tetragonal ZnIn2O2F4 (P4_2/mnm) by G₀W₀@r²SCAN → electrons' onset of fast impact ionisation by G0W0 13.1 eV, theoretical band gap by G0W0, as the ionisation rates use it 3.98 eV, holes' onset of fast impact ionisation by G0W0 12.6 eV, lifetime of electrons 15 eV above the conduction bottom by G0W0 5.25 fs
Li2CdPO3N (Pmn21) by G₀W₀@r²SCAN → electrons' onset of fast impact ionisation by G0W0 10.9 eV, theoretical band gap by G0W0, as the ionisation rates use it 4.43 eV, lifetime of electrons 15 eV above the conduction bottom by G0W0 2.61 fs
monoclinic LiGaO2 (Cm) by G₀W₀@r²SCAN → electrons' onset of fast impact ionisation by G0W0 13.7 eV, lifetime of electrons 15 eV above the conduction bottom by G0W0 5.55 fs, theoretical band gap by G0W0, as the ionisation rates use it 4.50 eV [observed: LiGaO2 (Pna21): band gap 5.6 eV (powder, optical band gap)]
triclinic ordered TcSe1.5S0.5 (P-1) by G₀W₀@r²SCAN → electrons' onset of fast impact ionisation by G0W0 3 eV, holes' onset of fast impact ionisation by G0W0 3.2 eV, lifetime of electrons 15 eV above the conduction bottom by G0W0 0.55 fs, theoretical band gap by G0W0, as the ionisation rates use it 1.37 eV
Zn2GaPN4 (Pmn21) by G₀W₀@r²SCAN → electrons' onset of fast impact ionisation by G0W0 10.3 eV, theoretical band gap by G0W0, as the ionisation rates use it 3.90 eV, holes' onset of fast impact ionisation by G0W0 8.5 eV, lifetime of electrons 15 eV above the conduction bottom by G0W0 1.53 fs
inverse perovskite Ca3SnO by G₀W₀@r²SCAN → electrons' onset of fast impact ionisation by G0W0 4.6 eV, theoretical band gap by G0W0, as the ionisation rates use it 0.70 eV, holes' onset of fast impact ionisation by G0W0 7.0 eV, lifetime of electrons 15 eV above the conduction bottom by G0W0 0.31 fs
hexagonal ZrBr2 (P6_3/mmc) by G₀W₀@r²SCAN → electrons' onset of fast impact ionisation by G0W0 3.3 eV, theoretical band gap by G0W0, as the ionisation rates use it 1.22 eV, holes' onset of fast impact ionisation by G0W0 5.6 eV, lifetime of electrons 15 eV above the conduction bottom by G0W0 0.51 fs
rhombohedral Mg2Hf2(CN2)3N2 (R-3m) by G₀W₀@r²SCAN → electrons' onset of fast impact ionisation by G0W0 8 eV, theoretical band gap by G0W0, as the ionisation rates use it 3.93 eV, holes' onset of fast impact ionisation by G0W0 13.3 eV, lifetime of electrons 15 eV above the conduction bottom by G0W0 0.90 fs
monoclinic Ba6Sn2NBr (P2_1/c) by G₀W₀@r²SCAN → electrons' onset of fast impact ionisation by G0W0 2.1 eV, holes' onset of fast impact ionisation by G0W0 5.4 eV, lifetime of electrons 15 eV above the conduction bottom by G0W0 0.34 fs, theoretical band gap by G0W0, as the ionisation rates use it 1.09 eV